First-principles data

| Crystal | Symmetry | expt. | Method | Remark | Highest-frequency Γ mode without LO–TO splitting [cm-1] |
|---|---|---|---|---|---|
| Bi3ScMo2O12 | C2/c | - | DFT (r2SCAN) | without LO-TO splitting | 910 |
| CaLaFeO4 | I4mm | - | r2SCAN+U | has imaginary modes; without LO-TO splitting | 670 |
| CaAg2TiS4 | I-42m | - | DFT (r2SCAN) | without LO-TO splitting | 411 |
| monoclinic Ge1 O8 Ru1 Y2 | C2 | - | DFT (r2SCAN) | without LO-TO splitting | 796 |
| Bi2TeS5 | Cmcm | - | r2SCAN+rVV10 | has imaginary modes; without LO-TO splitting | 366 |
| tetragonal F8 Hg2 Sr1 | I422 | - | DFT (r2SCAN) | without LO-TO splitting | 482 |
| AuSb(PO4)2 | C2/m | - | DFT (r2SCAN) | has imaginary modes; without LO-TO splitting | 1282 |
| cubic Fe2 O7 Sc2 | Fd-3m | - | r2SCAN+U | without LO-TO splitting | 682 |
| monoclinic La2 O12 W3 | C2/c | highest zone-centre phonon = 950 cm⁻¹ (alpha, modulated scheelite-type, powder, 300 K, Raman scattering) | DFT (r2SCAN) | without LO-TO splitting | 960 |
| trigonal F2 O6 P2 Ti1 | P-3 | - | r2SCAN+rVV10 | without LO-TO splitting | 1142 |
| monoclinic K1 P2 Pu1 S7 | P2_1/c | - | DFT (r2SCAN) | without LO-TO splitting | 621 |
| Ta5B6 | Cmmm | - | DFT (r2SCAN) | without LO-TO splitting | 780 |
| Tl2TiO3 | Pnma | - | DFT (r2SCAN) | without LO-TO splitting | 787 |
| triclinic C8H6O2N2S4 | P-1 | - | r2SCAN+rVV10 | without LO-TO splitting | 3146 |
| MnCrCl6 | C2 | - | r2SCAN+U+rVV10 | has imaginary modes; without LO-TO splitting | 373 |
| monoclinic P6 Si4 Sr3 | P2_1/m | - | DFT (r2SCAN) | has imaginary modes; without LO-TO splitting | 514 |
| orthorhombic Ho2 Pb1 S4 | Pnma | - | DFT (r2SCAN) | without LO-TO splitting | 336 |
| NaLiCO3 | P-6 | - | DFT (r2SCAN) | has imaginary modes; without LO-TO splitting | 1587 |
| BaNi3FeO8 | C2/m | - | r2SCAN+U | without LO-TO splitting | 636 |
| monoclinic Ag2 F6 Ir1 | C2/m | - | DFT (r2SCAN) | has imaginary modes; without LO-TO splitting | 571 |
| cubic C1 Hf3 Zn3 | Fd-3m | - | DFT (r2SCAN) | without LO-TO splitting | 595 |
| TaTe4 | P4/ncc | - | r2SCAN+rVV10 | without LO-TO splitting | 185 |
| low-temperature Ag7PS6 argyrodite | - | - | DFT (r2SCAN) | without LO-TO splitting | 526 |
| monoclinic Fe2 O9 Sr3 W1 | C2/m | - | r2SCAN+U | without LO-TO splitting | 861 |